{"formula": "AgWK2I6", "sg": "Fm-3m", "xc": "SCAN", "density of states within about 0.2 eV of the Fermi energy [states/eV per atom]": 1.082}
{"formula": "Ni3CoSi4", "sg": "R3", "case": "+1% uniaxial strain along [0001]", "xc": "r2SCAN", "calculated E_gap [eV]": 0.00}
{"formula": "MgSrBr4", "sg": "R-3m", "xc": "PBE", "volume [Å³ per atom]": 30.7}
{"formula": "NbTa2Si6", "sg": "C222", "case": "-2% biaxial strain in the (001) plane", "xc": "SevenNet-l3i5 (machine-learned potential)", "volume [Å³ per atom]": 14.3}
{"formula": "Zr2AlKO6", "sg": "P4/mmm", "xc": "MACE-MPA-0 (machine-learned potential)", "ΔHf [eV atom⁻¹]": -2.43}
{"formula": "zinc-blende CuCl", "sg": "F-43m", "case": "-2% uniaxial strain along [001]", "experimental value": "unstrained CuCl (F-43m): highest zone-centre phonon = 173 cm⁻¹ (single crystal, 80 K, Raman)", "xc": "MACE-MPA-0 (machine-learned potential)", "remark": "without LO-TO splitting", "top zone-centre optical mode [cm⁻¹]": 146}
{"formula": "Mg2TiSiO6", "sg": "R3", "xc": "MACE-MPA-0 (machine-learned potential)", "C44 [GPa]": 77.13, "νH": 0.264, "polycrystalline longitudinal elastic wave velocity vl [km s⁻¹]": 8.852, "transverse acoustic velocity vT in polycrystalline form [km s⁻¹]": 5.015, "elastic-constant Debye temperature TD [K]": 776.0}
{"formula": "Pd3Co2Fe5", "sg": "P4/mmm", "xc": "LDA", "electronic density of states at the Fermi level N(EF) [states/eV per atom]": 0.951, "spin polarization P close to the Fermi level [%]": -65.53, "largest atomic spin magnetic moment [μB]": 3.014}
{"formula": "MnP-type NiSi", "sg": "Pnma", "case": "-3% biaxial strain in the (010) plane", "xc": "WC", "remark": "doubtful: the k-mesh, or the interpolation on it, may be too coarse", "density of states within about 0.2 eV of the Fermi energy [states/eV per atom]": 0.231}
{"formula": "AlGaLu2O6", "sg": "Cm", "xc": "LAK", "electron effective mass m* [m0]": 0.39}
{"formula": "PdNi3GeSi3", "sg": "Pm", "xc": "PBEsol", "a [angstrom]": 5.301, "lattice parameter b [angstrom]": 3.371, "lattice parameter c [angstrom]": 5.758, "volumetric mass density [g/cc]": 7.091, "average nearest-neighbor distance [angstrom]": 2.318, "lattice parameter β (conventional cell) [degrees]": 90.30}
{"formula": "AlIn2Sc2N5", "sg": "R3m", "case": "-1.2% biaxial strain in the (0001) plane", "xc": "PBEsol", "strain energy [meV atom⁻¹]": 4.915, "mean biaxial stress (tension positive) [GPa]": -5.906}
{"formula": "NbTaO5", "sg": "Cm", "case": "+4.5% shear strain between [100] and [010]", "xc": "PBE0@PBE", "calculated smallest valence-to-conduction band gap at the same k-point [eV]": 5.561}
{"formula": "CoMoW3Zr9", "sg": "P63/mmc", "xc": "PBE", "largest atomic spin magnetic moment [μB]": 0.000}
{"formula": "FeCu3", "sg": "P4/mmm", "xc": "PET-OMat-S (machine-learned potential)", "remark": "doubtful", "polycrystalline shear modulus in the Voigt-Reuss-Hill approximation [GPa]": 40.11, "Young's modulus E in the Hill approximation [GPa]": 109.2, "νH": 0.361, "polycrystalline longitudinal elastic wave velocity vl [km s⁻¹]": 4.653, "transverse acoustic velocity vT in polycrystalline form [km s⁻¹]": 2.167, "elastic-constant Debye temperature TD [K]": 317.5}
{"formula": "AgCuRu", "sg": "I4mm", "case": "+1.5% biaxial strain in the (110) plane", "xc": "PBEsol", "volume [Å³ per atom]": 13.9}
{"formula": "Y4Sc3InN8", "sg": "P2/m", "case": "-1% uniaxial strain along [001]", "xc": "PBEsol", "orientationally averaged effective hole mass (harmonic average) [m0]": 0.403, "strain energy [meV atom⁻¹]": 1.378, "uniaxial stress (tension positive) [GPa]": -3.272}
{"formula": "Al2PbTe4", "sg": "I422", "xc": "PBEsol", "remark": "without LO-TO splitting", "top zone-centre optical mode [cm⁻¹]": 336}
{"formula": "VMoN2", "sg": "P4/mmm", "case": "on the lattice of ZrVN2", "xc": "WC", "remark": "doubtful", "net spin moment [μB per atom]": 0.17}
{"formula": "Ni3PtGe4", "sg": "Pm", "xc": "MACE-MPA-0 (machine-learned potential)", "bulk modulus B [GPa]": 124}
{"formula": "NiCo3Si4", "sg": "R3", "case": "-3% biaxial strain in the (0001) plane", "xc": "PET-OMAD-S (machine-learned potential)", "volume [Å³ per atom]": 10.3}
{"formula": "ZrHfSi2", "sg": "Pmc21", "xc": "PW91", "remark": "doubtful: it includes the strain energy of another functional's geometry", "ΔHf [eV atom⁻¹]": -0.86}
{"formula": "CdI2", "case": "free-standing 2D crystal, -1% biaxial strain in its plane", "xc": "PBE", "strain energy [meV atom⁻¹]": 1.264, "avg. in-plane σ2D (tension > 0) [N/m]": -0.343}
{"formula": "FeMnGe2", "sg": "P6/mmm", "case": "+1% biaxial strain in the (0001) plane", "xc": "LDA", "calculated E_gap [eV]": 0.00}